crystal & space group & measured & functional & volume [Å³ per atom] \\
\hline
ordered Sc$_{0.8}$Al$_{0.2}$N & #12 & - & GGA-PBEsol & 10.7 \\
NiPdSi$_2$ & #26 & - & MACE-MPA-0 (machine-learned potential) & 13.4 \\
ordered Cd$_{0.5}$Zn$_{0.5}$O & #65 & - & GGA-PBEsol & 14.4 \\
InAl$_2$As$_3$ & #36 & - & GGA-PBEsol & 24.5 \\
RuAl2 & I4/mmm & - & r²SCAN & 13.7 \\
CaY2Te3Se & Pm & - & PET-OMat-S (machine-learned potential) & 33.1 \\
InAl2 & P-3m1 & - & GGA-PBE & 20.3 \\
In2TeSe & R3m & - & PBE+D3(BJ) & 31.8 \\
layered hexagonal aluminium nitride & #194 & AlN (P63mc): volume = 10.43 Å³/atom (diffraction) & r²SCAN & 9.7 \\
Ga$_5$AlN$_6$ & #157 & - & GGA-PBE & 11.6 \\
δ′-niobium mononitride & #194 & volume = 10.55 Å³/atom (diffraction) & SevenNet-l3i5 (machine-learned potential) & 11.0 \\
SnIn & #123 & - & GGA-PBE & 27.8 \\
wurtzite carborundum & - & volume = 10.34 Å³/atom (diffraction) & PET-OMAD-S (machine-learned potential) & 10.4 \\
CdSnO$_3$ (cadmium metastannate) & #12 & - & revPBE & 15.1 \\
Mg6SiSn2 & Immm & - & GGA-PBEsol & 24.0 \\
MoSeTe & #31 & - & PBE+D3(BJ) & 21.9 \\